First-principles data

HSE06 hybrid DFT gives Al4SnGeTe2 (space group #82) (+2.4% strain along [110], no Poisson relaxation) a calculated E_g of 1.38 eV.
As measured, unstrained Mn3Si (Fm-3m) has a band gap of 0 eV (a metal, no gap). DFT (PBEsol) predicts that D03 Mn3Si (ε_biax = +1% in the (001) plane) (remark: doubtful) has a calculated E_g of 0.00 eV.
B3PW91 predicts that NaCdF3 (space group #161) has a calculated E_g of 5.74 eV.
HSE06+D3(BJ) predicts that Bi2In2Sb2S9 (space group C2/m) has a calculated E_g of 1.13 eV.
HSE06 hybrid DFT gives Fe2V2O7 (space group #15) (remark: doubtful) a calculated E_g of 2.09 eV.
PBEsol+SOC gives MoPt12 (space group #204) a calculated E_g of 0.00 eV.
r2SCAN meta-GGA predicts that Cs6BiSbS6 (space group #160) has a calculated E_g of 2.43 eV.
r2SCAN meta-GGA predicts that In5Ga2As2Sb5 (space group R3m) (at 3 GPa) has a calculated E_g of 0.00 eV.
DD-RSH-CAM gives CuAl3As2S2 (space group P-4m2) a calculated E_g of 2.57 eV.
M05 gives Cd5ZnSTe5 (space group #25) a calculated E_g of 2.39 eV.
HSE06 hybrid DFT gives Zr3AlN (space group #63) (ε_biax = -0.8% in the (010) plane) a calculated E_g of 0.00 eV.
r²SCAN-L predicts that Nb3GaC2 (space group #194) (lattice fixed to that of W3GaC2) has a calculated E_g of 0.00 eV.